Calculated properties

1. MgGeO2 (space group P3m1): HSE06@PBE theoretical energy gap 2.5 eV
2. Mg2Pd3O8 (magnesium palladium oxide) (space group P63mc), +2.25% shear, axes [1-100] and [0001]: PBE0@PBE theoretical energy gap 3.2 eV
3. TiSiO4 (space group Cmmm), under uniaxial strain of +4.5% in the [001] direction, other dimensions fixed: GW (G0W0@PBE) theoretical energy gap 2.8 eV
4. ordered Ga0.5Al0.5N (space group P3m1): PBE0 theoretical energy gap 4.9 eV
5. ordered AlTe0.25Se0.25S0.5 (space group P3m1): PBE+D3(BJ) theoretical energy gap 0.3 eV
6. ordered In0.5Al0.5P0.75Sb0.25 (space group Cmm2), Cmm2-ordered: HSE06@PBE theoretical energy gap 1.0 eV
7. rock-salt SrTe, (001) in-plane biaxial strain of +1.6%: GW (G0W0@PBE) theoretical energy gap 2.8 eV [expt.: unstrained SrTe (Fm-3m): smallest direct gap 3.6 eV (optical spectroscopy)]
8. LaYTa2O8 (lanthanum yttrium tantalum oxide) (space group P2), -0.5% strain applied along the [010] axis: PBE theoretical energy gap 4.0 eV
9. Mg3ScAg4 (space group P4/mmm), P4/mmm order with 50% unlike pairs: PBE theoretical energy gap 0.0 eV
10. PbRu2SnO6 (space group P4/mmm), at 8 GPa: PBE theoretical energy gap 0.0 eV
11. YSc2InN4 (yttrium scandium indium nitride) (space group Pmm2): HSE06 theoretical energy gap 1.8 eV
12. Ba2ZrSnO6 (barium zirconium tin oxide) (space group P4/mmm), (001) in-plane biaxial strain of -1.2%: HSE06@PBE theoretical energy gap 4.2 eV [expt.: unstrained BaZr0.5Sn0.5O3 (alloy, Pm-3m): band gap 4.2 eV (UV-vis diffuse reflectance at room temperature)]